Computed values

La$_5$YSb$_6$ (space group C2/m) / HSE06 / density of states within about 0.4 eV of the Fermi level: 0.096 states/eV per atom
Sr$_2$TiRuO$_6$ (space group Fm-3m) / r2SCAN / volume: 12 Å³/atom
Ti$_4$CoAg$_8$Al$_3$ (space group P4/mmm), pressurized to 8 GPa / HSEsol / density of states within about 0.4 eV of the Fermi level: 0.372 states/eV per atom / spin polarisation near the Fermi level: 7.73 % / largest spin moment on one atom: 2.011 μB
NiAu$_2$ (space group C2/m), pressurized to 16 GPa / MACE-MPA-0 (machine-learned potential) / volume: 14 Å³/atom
Mo8Ni (space group I4/mmm) / MACE-MPA-0 (machine-learned potential) / volume: 15 Å³/atom
SrGeF$_6$ (space group Fm-3m) / HSE06 / lattice constant a: 8.426 Å / density: 3.044 g/cm³ / mean distance to the nearest neighbour: 1.875 Å
Fe6IrGa (space group R-3m) / PET-OMat-S (machine-learned potential) / volume: 12 Å³/atom
CS$_{14}$ (space group R-3m), pressurized to 4.5 GPa / HSE06+D3(BJ) / calculated band gap: 3.1 eV
MgScAl$_6$ (space group P4/mmm), under biaxial strain of +1% in the (001) plane / r2SCAN (remark: doubtful) / energy relative to the unstrained cell: 2.186 meV/atom
Be$_8$HfTa$_3$ (space group Fmmm) / HSE06 (remark: doubtful: it includes the strain energy of another functional's geometry) / energy of formation: -0.2 eV/atom
ScTi5N6 (space group C2/m) / GFN1-xTB (tight binding) / lowest optical phonon at the zone centre (negative if imaginary): 134.6 cm⁻¹
Sr$_2$ZrPt$_3$Sb$_4$ (space group P-4m2), under biaxial strain of -1.2% in the (001) plane / HSE06 / calculated band gap: 0.0 eV
MgCdZnSe$_3$ (space group P6$_3$mc), pressurized to 6 GPa / TASK / calculated smallest direct gap: 2.800 eV
HfNb2MoC4 (space group C2/m), -1.5% uniaxial strain along [001] / PET-MAD-S 1.6 (machine-learned potential) / volume: 11 Å³/atom
S (space group P2$_1$/c), pressurized to 8 GPa / rev-vdW-DF2 / volume: 18 Å³/atom; vs lab value: S (P21/c) at ambient pressure: volume 24.30 Å³/atom (diffraction)
Mg4SnSe2Te3 (space group R3m) / LDA / calculated band gap: 0.0 eV
Ge$_2$MnTe$_4$ (space group R-3m) / rev-vdW-DF2 / volume: 27 Å³/atom
AgGaOS (space group P2$_1$/c) / PBEsol / hole mass (harmonic mean over directions): 0.994 m_e / median energy of the optical transitions: 5.442 eV
USn (space group Pm-3m) / WC / net moment: 1.5 μB/atom
Cr$_2$TaHfC$_4$ (space group P2/m) / PBEsol (remark: not the ground state) / net moment: 0.4 μB/atom
Au$_4$Sn$_2$BiSb (space group I-4m2) / SevenNet-0 (machine-learned potential) (remark: without LO-TO splitting) / top optical phonon: 112 cm-1
Ti2Nb2IrCu (space group P4/mmm) / HSE06 / lowest optical phonon at the zone centre (negative if imaginary): 102.8 cm⁻¹
TaGeW2Si2 (space group Amm2), at 5 GPa / PET-OMat-S (machine-learned potential) / volume: 15 Å³/atom
Co$_4$Pt$_5$Zn (space group P4/mmm) / r2SCAN / density of states within about 0.2 eV of the Fermi level: 0.655 states/eV per atom / spin polarisation near the Fermi level: -58.38 % / largest spin moment on one atom: 2.207 μB / orbital moment of the most magnetic element: 0.109 μB
Ir$_7$In (space group Fm-3m) / vdW-DF-cx (remark: doubtful) / density of states within about 0.2 eV of the Fermi level: 0.769 states/eV per atom
GdCoAl4 (space group Cmcm) / r2SCAN / net moment: 1.2 μB/atom
VPtSSe3 (space group P3m1), on the lattice of TaPtSSe3 / r2SCAN+D3(BJ) / net moment: 0.2 μB/atom
HfCuGe (space group P63/mmc) / r2SCAN (remark: doubtful) / density: 10.98 g/cm³ / lattice constant a: 4.082 Å / lattice constant c: 6.597 Å / mean distance from the Ge site to its 3 nearest neighbours: 2.357 Å
BaAlGeF (space group P4/nmm) / HSE06 / calculated band gap: 0.0 eV
HgCd$_4$S$_2$Te$_3$ (space group R3m) / PET-OMAD-S (machine-learned potential) / shear modulus (Hill average): 13.68 GPa / Young's modulus (Hill average): 37.30 GPa / elastic constant C11: 68.33 GPa / elastic constant C12: 34.99 GPa / elastic constant C13: 32.00 GPa / elastic constant C33: 75.64 GPa
Cu$_5$Sn (space group Cmmm), pressurized to 12 GPa / r2SCAN / calculated band gap: 0.0 eV; vs lab value: Cu5Sn (phase not stated) at ambient pressure: band gap 0 eV (metallic, no gap)
MnPt7Si2 (space group I4/mmm), -3% uniaxial strain along [001], other dimensions held / PBEsol / net moment: 0.4 μB/atom